Within PET-OMAD-S (machine-learned potential), t-hafnium dioxide is found to have an atomic volume of 11 Å³ per atom. Experimentally, HfO2 (P21/c) has a volume of 11.53 Å³/atom (diffraction).
CdSnAs2 (cadmium tin diarsenide) in #166 was studied in DFT-r2SCAN, where its atomic volume equals 23 Å³ per atom.
Within DFT-PBEsol, ordered Hf0.5Ti0.5O2 in #26 is found to have an atomic volume of 18 Å³ per atom.
CdMg2ZnTe4 in #6 was studied in r²SCAN+D3(BJ), where its atomic volume equals 32 Å³ per atom.
Within DFT-PBE, β-trilithium phosphate is found to have an atomic volume of 10 Å³ per atom. When it is measured, the volume is 9.72 Å³/atom (diffraction).
Within PET-OMAD-S (machine-learned potential), ordered Sr0.25Ca0.75Pb3 in #229 is found to have an atomic volume of 29 Å³ per atom.
LiAlF4 (lithium aluminum tetrafluoride) in #215 was studied in SevenNet-0 (machine-learned potential), where its atomic volume equals 12 Å³ per atom.
Within SevenNet-l3i5 (machine-learned potential), Sb2AsPO10 in #5 is found to have an atomic volume of 13 Å³ per atom.
Al7P3Sb3As in #1 was studied in DFT-PBE, where its atomic volume equals 25 Å³ per atom.
InGa4As5 in I-4 was studied in DFT-PBEsol, where its atomic volume equals 24 Å³ per atom.
ordered PbSe0.75S0.25 in #221 was studied in DFT (LDA), where its atomic volume equals 27 Å³ per atom.
Within rev-vdW-DF2, NbS2 (niobium disulphide) in #8 is found to have an atomic volume of 19 Å³ per atom.
Ti2CN in #123 was studied in PET-MAD-S 1.6 (machine-learned potential), where its atomic volume equals 10 Å³ per atom.
LiAgNb2N3F3 in C2 was studied in DFT-PBEsol, where its atomic volume equals 13 Å³ per atom.
InTe (indium(II) telluride) in #160 was studied in PBEsol+D3(BJ), where its atomic volume equals 33 Å³ per atom. When InTe (Fm-3m) is measured, the volume is 29.22 Å³/atom (diffraction).
Within SevenNet-0 (machine-learned potential), TiV3O8 in Immm is found to have an atomic volume of 10 Å³ per atom.